PET-OMat-S (machine-learned potential) gives HfZr4N5 (R-3m) a second-order elastic constant C44 of 159.4 GPa. Stillinger-Weber (force field) predicts that CdHgSTe (R3m, no. 160) has a second-order elastic constant C44 of 19.69 GPa, a ν_H of 0.322, a polycrystalline longitudinal sound velocity of 3.417 km/s, a v_t (polycrystal) of 1.752 km/s and a Θ_D (elastic) of 190.0 K. PBE gives HgZnTe2 (mercury zinc telluride) (P-4m2, no. 115) a second-order elastic constant C44 of 30.47 GPa, a ν_H of 0.319, a polycrystalline longitudinal sound velocity of 3.423 km/s, a v_t (polycrystal) of 1.766 km/s and a Θ_D (elastic) of 185.0 K. SevenNet-l3i5 (machine-learned potential) predicts that CeSnO4 (cerium tin oxide) (I4_1/amd, no. 141) has a second-order elastic constant C44 of 37.19 GPa and a frequency of the highest optical mode at Γ in the computed cell of 715.8 1/cm. SevenNet-l3i5+D3(BJ) (machine-learned potential) predicts that Zr2N2ClBr (R3m, no. 160) has a second-order elastic constant C44 of 13.33 GPa and a ν_H of 0.303. SevenNet-0+D3(BJ) (machine-learned potential) gives NaMo3S3 (P63/m) a second-order elastic constant C44 of 15.85 GPa. PET-OMAD-S (machine-learned potential) predicts that SnSi2Ge3 (P3m1, no. 156) has a second-order elastic constant C44 of 26.53 GPa. PET-MAD-S 1.6 (machine-learned potential) predicts that Ba4BiSb (I4mm) has a second-order elastic constant C44 of 14.10 GPa. When Co (Fm-3m) is measured, the C44 is 92 GPa (298 K), the Poisson's ratio is 0.337 (β (fcc), 298 K) and the Debye temperature is 410 K (cubic). When Co (P63/mmc) is measured, the longitudinal speed of sound is 5.73 km/s (polycrystal) and the transverse speed of sound is 3.1 km/s (293 K). When Co (cubic close-packed (fcc), nanocrystalline, Fm-3m) is measured, the ordered moment is 1.8 μB (film, 21.6 nm, for Co, 300 K, SQUID magnetometry). r2SCAN gives fcc Co a second-order elastic constant C44 of 172.3 GPa, a highest spin moment of any atom of 1.873 μB, a ν_H of 0.274, a polycrystalline longitudinal sound velocity of 6.386 km/s, a v_t (polycrystal) of 3.563 km/s and a Θ_D (elastic) of 533.9 K. PBEsol gives Cd4Hg2SeS5 (P3m1) a second-order elastic constant C44 of 14.22 GPa, a frequency of the highest optical mode at Γ in the computed cell of 290.3 1/cm, a ΔE_mix vs. P3m1 Cd2HgS3 and P3m1 Cd2HgSe3 of 8.048 meV per atom, a ν_H of 0.372, a polycrystalline longitudinal sound velocity of 3.708 km/s and a v_t (polycrystal) of 1.676 km/s. PET-OMat-S (machine-learned potential) predicts that InGaNSb (R3m) has a second-order elastic constant C44 of 19.96 GPa, a ν_H of 0.341, a polycrystalline longitudinal sound velocity of 3.841 km/s, a v_t (polycrystal) of 1.886 km/s and a Θ_D (elastic) of 223.7 K. MACE-MPA-0+D3(BJ) (machine-learned potential) predicts that Al2CS (P3m1, no. 156) has a second-order elastic constant C44 of 32.22 GPa, a ν_H of 0.286, a polycrystalline longitudinal sound velocity of 8.258 km/s, a v_t (polycrystal) of 4.523 km/s and a Θ_D (elastic) of 605.8 K. CHGNet 0.3.0 (machine-learned potential) predicts that FeNiTi2O6 (iron nickel titanium oxide) (R3, no. 146) has a second-order elastic constant C44 of 38.17 GPa, a ν_H of 0.352, a polycrystalline longitudinal sound velocity of 6.356 km/s, a v_t (polycrystal) of 3.040 km/s and a Θ_D (elastic) of 463.2 K. SevenNet-0+D3(BJ) (machine-learned potential) gives Y3ScIn4Al4N12 (P3m1, no. 156) a second-order elastic constant C44 of 86.65 GPa, a frequency of the highest optical mode at Γ in the computed cell of 609.5 1/cm, a ΔE_mix vs. P3m1 ScInAlN3 and P3m1 YInAlN3 of 5.628 meV per atom, a ν_H of 0.319, a polycrystalline longitudinal sound velocity of 6.646 km/s and a v_t (polycrystal) of 3.426 km/s. LDA gives GeBiSbTe4 (R3m) a second-order elastic constant C44 of 37.56 GPa and a ν_H of 0.234. PET-OMat-S (machine-learned potential) gives L10 NiPd a second-order elastic constant C44 of 102.6 GPa, a ν_H of 0.334, a polycrystalline longitudinal sound velocity of 5.024 km/s, a v_t (polycrystal) of 2.511 km/s and a Θ_D (elastic) of 355.1 K.